[DFT-PBEsol] Ag7Sn (P-6m2): bulk modulus = 111 GPa
[DFT-r2SCAN] SmThN2 (R-3m): bulk modulus = 168 GPa
[r²SCAN+rVV10] Na5P3O10·6H2O (P-1): bulk modulus = 38 GPa
[DFT-r2SCAN] Zr2Se3 (C2/m): bulk modulus = 71 GPa
[r²SCAN+U+rVV10] scheelite-type europium(II) molybdate: bulk modulus = 83 GPa
[DFT-r2SCAN] Cu8Si (I4/mmm): bulk modulus = 166 GPa
[DFT-r2SCAN] BaGa2GeSe6 (P1): bulk modulus = 29 GPa
[r²SCAN+rVV10] defect chalcopyrite CdIn2Te4 (I-4): bulk modulus = 29 GPa
[DFT-r2SCAN] Y2Tl3 (P4/m): bulk modulus = 56 GPa
[r²SCAN+rVV10] TaOsTe4 (Pmn2_1): bulk modulus = 43 GPa
[DFT-r2SCAN] La6Al11NbO28 (C2): bulk modulus = 142 GPa
[DFT-r2SCAN] caesium ruthenate (Pnma): bulk modulus = 23 GPa
[r²SCAN+rVV10] Bi2Te (P-3m1): bulk modulus = 35 GPa
[r²SCAN+rVV10] rock salt germanium monotelluride: bulk modulus = 54 GPa [experiment: GeTe (R3m): bulk modulus = 36.7 GPa (resonant ultrasound spectroscopy at room temperature)]
[DFT-r2SCAN] aurous sulfide (Pn-3m): bulk modulus = 78 GPa [experiment: bulk modulus = 18.6 GPa (cubic cuprite-type, powder, 300 K, diamond-anvil cell synchrotron XRD)]
[DFT-r2SCAN] Ti2Bi (I4/mmm): bulk modulus = 76 GPa